First-principles data

| Formula | Symmetry | Case | Method | Remark | Result | experiment |
|---|---|---|---|---|---|---|
| SiO2: α-quartz with 2 C, 1 O and 2 H added, structure 10ed06 | - | - | PBEsol | - | energy from the start -0.29 eV | - |
| ThNF | R-3m | - | r²SCAN+rVV10 | - | formation energy -3.18 eV/atom | - |
| CuFeS2 | I-42d | - | r²SCAN+rVV10 | - | volume 17.8 Å³/atom | volume = 18.22 Å³/atom (diffraction) |
| Ca3Au | Pnma | - | PBE | - | magnetic moment 0.00 μB/atom | - |
| CaY4Pd2Bi | I4/mcm | - | r2SCAN | - | magnetic moment 0.00 μB/atom | - |
| La3AsS3 | R3c | - | r2SCAN | - | electronic permittivity by r2SCAN 9.43 | - |
| LaAgSi (lanthanum silver silicide) | I4_1md | (112) surface plane | RPBE | - | adsorption energy of whole N2 in RPBE -0.26 eV | - |
| EuMgF4 | Cmc21 | - | r2SCAN | the magnetic order is undecided | largest atomic moment 6.78 μB; magnetisation 1.02 T; lead of parallel spins over the best other order 0.0 meV per magnetic atom | - |
| TiNb2SnH2 (titanium niobium tin hydride) | Ama2 | (120) surface plane | r²SCAN+rVV10 | - | surface energy 2.00 J/m2 | - |
| CsAu2Sn2 intermetallic | P-3m1 | - | r2SCAN | - | volume 33.4 Å³/atom | - |
| Sr3Pd2As2 (strontium palladium arsenide) | C2/m | (100) surface plane | r2SCAN | - | surface energy 0.61 J/m2 | - |
| LuPd2Ge2 (lutetium palladium germanide) | I4/mmm | - | r²SCAN+rVV10 | - | calculated band gap 0.00 eV | - |